As2 Ba1 Ni2 in C2/m / PBEsol / shortest nearest-neighbor distance 2.319 Å
lautite (CuAsS) in Pnma, cobalt dopant on a copper site (CoCu), 1/8 substitution / PBEsol / electronic density of states near the Fermi level (within about 0.4 eV) 0.199 states/eV per atom / spin polarisation of the electronic states near the Fermi level -40.38 % / net μ$_{spin}$ per cell 1.731 μB / maximum local spin moment 1.393 μB
Al1 Ga1 In1 P3 in Cm / PBE (remark: doubtful: it includes the strain energy of another functional's geometry) / ΔH$_f$ -0.42 eV atom⁻¹
α-quartz SiO$_2$(0001) surface in P3$_2$21, 5.4 Å slab / r2SCAN / electron affinity (EA) 4.37 eV; vs measured: SiO2 (amorphous): electron affinity = 0.9 eV (298 K)
Ca1 Cd1 Sb2 Zn1(11$\bar{2}$0) surface in P3m1, 9.1 Å slab / PBEsol / surface formation energy 0.52 J/m^2
ordered Si$_{0.5}$Ge$_{0.5}$ in P3m1, neutral germanium vacancy defect (VGe) (site 4 of 4), 32-atom cell, Ge-rich growth conditions / PBEsol / energy of formation 3.18 eV
Al5 As6 Ga1 in P3m1 / MS2 / theoretical widest gap in the density of states around E$_F$ 1.663 eV / theoretical E$_{LUMO}$ − E$_{HOMO}$ 1.663 eV
rocksalt SnSe(001) surface, 12.0 Å slab / r2SCAN / nearest-neighbor distance averaged over all atoms 2.714 Å / film thickness t from the outermost nuclear positions 9.146 Å / shortest nearest-neighbor distance 2.712 Å
Ge2 N2 O1 in Cmc2$_1$ / PBE / lattice constant a 9.432 Å / unit cell dimension b 5.839 Å / cell length c 5.179 Å / ρ 4.408 g/cc / nearest-neighbor distance averaged over all atoms 1.805 Å / shortest nearest-neighbor distance 1.781 Å; vs measured: a = 9.312, b = 5.755, c = 5.105 Å (time-of-flight neutron diffraction, on the paper's own axes)
SnSiGe2 in R3m / PET-MAD-S 1.6 (machine-learned potential) / ΔH$_f$ 0.08 eV atom⁻¹
SnS2 in Fd-3m, (001) surface, 5.3 Å film / HSE06@PBE / electron affinity (EA) 4.41 eV; vs measured: SnS2 (2H polytype, hexagonal layered, P-3m1): electron affinity = 4.16 eV (single crystal, (001) face, 300 K, IPES and XPS secondary electron cut-off)
ordered ZrNCl$_{0.5}$Br$_{0.5}$, tantalum dopant on a zirconium site (TaZr) (site 1 of 2) in a sheet, 1/8 substitution / HSEsol / theoretical widest gap in the density of states around E$_F$ 2.300 eV / theoretical E$_{LUMO}$ − E$_{HOMO}$ 0.000 eV